DFT results

Task: estimate the RPBE result for tetragonal perovskite SrSnO3.
Answer: theoretical band gap 1.2 eV
As measured, SrSnO3 (perovskite, Pnma) has an optical gap of 4.06 eV.

Task: estimate the PBE+SOC result for tetragonal Ca2Pb3Sn3 (P-4m2).
Answer: theoretical band gap 0.0 eV

Q: What does AM05 give for InGaNAs (R3m)?
A: The theoretical band gap is 0.0 eV.

Task: estimate the r²SCAN+rVV10 result for hexagonal KBeSb (P63mc).
Answer: theoretical band gap 0.8 eV

Q: What does rSCAN give for hexagonal Cu3V2Sb4 (P63/mmc)?
A: The theoretical band gap is 0.0 eV.

Q: What does vdW-DF-C09 give for MnNiCoPd (P4mm)?
A: The theoretical band gap is 0.0 eV.

Q: What does HSE06@PBE give for NaBaZrBiO6 (F-43m) (-0.5% biaxial strain in the (001) plane)?
A: The theoretical band gap is 3.2 eV.

Task: estimate the revPBE result for rhombohedral NaLiTaNbO6 (R3) (-3% biaxial strain in the (11-20) plane).
Answer: theoretical band gap 3.0 eV

Task: estimate the HSE03 result for tetragonal HfO2 (P42/nmc).
Answer: theoretical band gap 6.0 eV
When HfO2 (phase not stated) is measured, the band gap is 5.8 eV.

Task: estimate the PBE0 result for cubic MgLu2Se4 (Fd-3m).
Answer: theoretical band gap 3.1 eV

Q: What does HSE03 give for monoclinic HfSi2O6 (C2) (on the lattice of TiSi2O6)?
A: The theoretical band gap is 6.6 eV.

Task: estimate the GW (G₀W₀@PBE) result for hexagonal MoSSe (P63mc) (+1.6% uniaxial strain along [1-100]) (remark: doubtful: the k-points may have missed a band edge, or a crossing of bands).
Answer: theoretical band gap 1.2 eV
As measured, MoSSe (P3m1) has an optical gap of 1.78 eV (film, 1 layer, 0 K, photoluminescence of the neutral exciton).

Task: estimate the WC result for trigonal Cs4WSO6 (P3).
Answer: theoretical band gap 2.3 eV

Q: What does WC give for trigonal YGaAl2N4 (P3m1)?
A: The theoretical band gap is 1.8 eV.

Task: estimate the LDA result for rhombohedral TiTaCV (R3m).
Answer: theoretical band gap 0.0 eV

Task: estimate the GLLB-SC result for tetragonal Mg2SiO4 (I4/mmm) (at 5 GPa).
Answer: theoretical band gap 7.2 eV
As measured, Mg2SiO4 (forsterite, Pnma) at ambient pressure has an optical gap of 7.5 eV (single crystal, onset of absorption, possibly excitonic, band gap may be higher, optical transmission).

Task: estimate the PBEsol result for cubic TiCo (Pm-3m) (+1.5% biaxial strain in the (001) plane, other dimensions held).
Answer: theoretical band gap 0.0 eV
Measurements on unstrained TiCo (Pm-3m) find a band gap of 0 eV (a metal, no gap).

Task: estimate the GW (G₀W₀@PBE) result for monoclinic HfZrTi2O8 (C2/m).
Answer: theoretical band gap 3.6 eV

Q: What does HSE06@PBE give for a sheet of AsI3 (+2% biaxial strain in its plane)?
A: The theoretical band gap is 2.9 eV.

Q: What does GW (G₀W₀@PBE) give for rutile TiO2 (+0.5% biaxial strain in the (001) plane)?
A: The theoretical band gap is 3.2 eV.
Experiment gives unstrained TiO2 (rutile, P42/mnm) a band gap of 3.0 eV.

Q: What does PBE0@PBE give for Zr3HfO8 (I-42m)?
A: The theoretical band gap is 6.9 eV.

Q: What does PBEsol+D3(BJ) give for argutite (GeO2) (+1.5% biaxial strain in the (001) plane, other dimensions held)?
A: The theoretical band gap is 1.3 eV.
When unstrained GeO2 (rutile, P42/mnm) is measured, the band gap is 4.68 eV (10 K, optical absorption).

Q: What does HSE06@PBE give for monoclinic Ge13Si3 (Cm) (-0.5% uniaxial strain along [010])?
A: The theoretical band gap is 0.7 eV.

Task: estimate the PBEsol result for tetragonal Ba2SrTi3O9 (P4/mmm) (-4.5% uniaxial strain along [100], other dimensions held).
Answer: theoretical band gap 1.8 eV

Task: estimate the WC result for cubic ZrCo2 (Fd-3m).
Answer: theoretical band gap 0.0 eV

Q: What does PBE+D4 give for tetragonal AuBr (P42/ncm)?
A: The theoretical band gap is 1.5 eV.

Q: What does LAK give for monoclinic Mo3CrN4 (P2/m) (+2% biaxial strain in the (001) plane) (remark: doubtful)?
A: The theoretical band gap is 0.0 eV.

Q: What does GW (G₀W₀@PBE) give for moschelite (HgI) (I4/mmm) (at 3 GPa)?
A: The theoretical band gap is 1.5 eV.
In experiments on HgI (I4/mmm), the band gap is 2.37 eV (at 300 K, by optical absorption, on a single crystal).

Q: What does PBE give for monoclinic Ni3In2Bi2 (C2/m) (+1.2% biaxial strain in the (010) plane)?
A: The theoretical band gap is 0.0 eV.

Q: What does PBE give for orthorhombic SrEuAl8 (Cmmm) (-1.5% biaxial strain in the (001) plane)?
A: The theoretical band gap is 0.0 eV.

Q: What does PBE+SOC give for AuCu3-type LuPd3?
A: The theoretical band gap is 0.0 eV.
When it is measured, the band gap is 0 eV (a metal, no gap).

Task: estimate the r²SCAN result for monoclinic TlTi5Se8 (C2/m) (at 3 GPa).
Answer: theoretical band gap 0.0 eV